DFT results

Within revTPSS, the Ir-Ag-Co-Cu compound IrAgCoCu (space group P3m1, trigonal) is found to have a density of states within about 0.2 eV of the Fermi level of 0.835 states/eV per atom, a mean Fermi velocity of 3.659 10⁵ m/s, a spin polarisation near the Fermi level of -43.34 % and a largest spin moment on one atom of 1.909 μB.
Sn3TiS7Te (space group P3m1, trigonal) was studied in r²SCAN+rVV10, where its lattice constant a equals 3.653 Å, its lattice constant c equals 24.14 Å, its density equals 4.498 g/cm³, its mean distance to the nearest neighbour equals 2.574 Å, its shortest distance from Te to its first shell of neighbours equals 2.894 Å and its longest distance from Te to its first shell of neighbours equals 2.894 Å.
SnPb5S5Te (space group P3m1, trigonal) (under biaxial strain of -1.5% in the (0001) plane, other dimensions fixed) was studied in OFR2, where its calculated band gap equals 0.0 eV.
the Y-Ir compound Y3Ir (space group Cmcm, orthorhombic) was studied in vdW-DF-C09 (remark: doubtful: the average over energy may be far from the value at the Fermi level itself, and can even change the other way), where its density of states within about 0.2 eV of the Fermi level equals 1.196 states/eV per atom.
Within r²SCAN, the Sr-Pt-Bi compound SrPt4Bi6 (space group C2/c, monoclinic) is found to have a formation energy of -0.4 eV/atom.
Within SevenNet-l3i5 (machine-learned potential), TiInBr6 (space group R-3) is found to have a volume of 30 Å³/atom.
C12F8AuN5O3 (space group C2, monoclinic) was studied in rVV10, where its formation energy equals -0.5 eV/atom.
TaMo (space group Pm-3m) (on the lattice of MoW) was studied in GW (G₀W₀@PBEsol), where its density of states within about 0.2 eV of the Fermi level equals 0.579 states/eV per atom and its mean Fermi velocity equals 8.155 10⁵ m/s.
Within LDA, Zn2SeTe (space group R3m, rhombohedral) is found to have a volume of 24 Å³/atom.
Zr4BN3 (space group Pm-3m) (at 4 GPa) was studied in GGA-PBEsol, where its calculated band gap equals 0.0 eV.
Within HISS, iridium germanide (IrGe4) (space group P3_121, trigonal) ((0001) biaxial strain, ε = -3%) is found to have a volume of 16 Å³/atom.
Within AM05, the Mn-Zn-Al compound Mn2Zn3Al3 (space group Pmmm, orthorhombic) is found to have a density of states within about 0.2 eV of the Fermi level of 0.346 states/eV per atom, a spin polarisation near the Fermi level of -17.86 % and a largest spin moment on one atom of 2.656 μB.
the Ti-Ga compound Ti5Ga3 (space group Cmmm, orthorhombic) was studied in PET-MAD-S 1.6 (machine-learned potential), where its volume equals 16 Å³/atom. In experiments on Ti5Ga3 (P63/mcm), the volume is 16.55 Å³/atom (diffraction).
Within LDA, Ni2HfSi (space group Pmma) (remark: doubtful: it includes the strain energy of another functional's geometry) is found to have a formation energy of -0.6 eV/atom.
Within r²SCANh, ScSiSe3 (space group R-3, rhombohedral) ((0001) biaxial strain, ε = +3%) is found to have a calculated smallest direct gap of 2.240 eV.
Within GGA-PBEsol, the Sc-Pd-Zn compound Sc2PdZn (space group Fm-3m, cubic) is found to have a density of states within about 0.2 eV of the Fermi level of 0.640 states/eV per atom, a mean Fermi velocity of 4.540 10⁵ m/s, a shear modulus (Hill average) of 41.39 GPa, a Young's modulus (Hill average) of 109.5 GPa, an elastic constant C11 of 142.9 GPa and an elastic constant C12 of 83.56 GPa.
Within HSE, titanium palladium germanide (TiPdGe) (space group P-62m, hexagonal) (-1% [1-100] uniaxial strain) is found to have a volume of 15 Å³/atom. In the lab, unstrained TiPdGe (P-62m) shows a volume of 15.52 Å³/atom (293 K, diffraction).
Within TM, alpha-sodium azide is found to have a volume of 13 Å³/atom.
Within GGA-PBEsol, Ni2Pd2TiHf2Sb4 (space group Pm, monoclinic) (under an applied pressure of 16 GPa) is found to have a density of states within about 0.4 eV of the Fermi level of 0.382 states/eV per atom.
NiAgCu5 (space group R3m) was studied in PET-OMat-S (machine-learned potential), where its volume equals 13 Å³/atom.
calcium lanthanum oxide (CaLa2O4) (space group Fd-3m, cubic) (at the lattice parameters of CaY2O4) was studied in r²SCAN, where its bulk modulus equals 184 GPa.
CoRuCrO4 (space group Imma) was studied in PBE+U, where its net magnetic moment equals 0.1 μB/atom.
Within GGA-PBEsol, magnesium metastannate (MgSnO3) (space group R32, rhombohedral) (remark: without LO-TO splitting) is found to have a highest zone-center phonon frequency of 636 cm-1.
Within PET-OMAD-S (machine-learned potential), Sn5Se5S (space group Cm, monoclinic) (remark: without LO-TO splitting) is found to have a highest zone-center phonon frequency of 178 cm-1.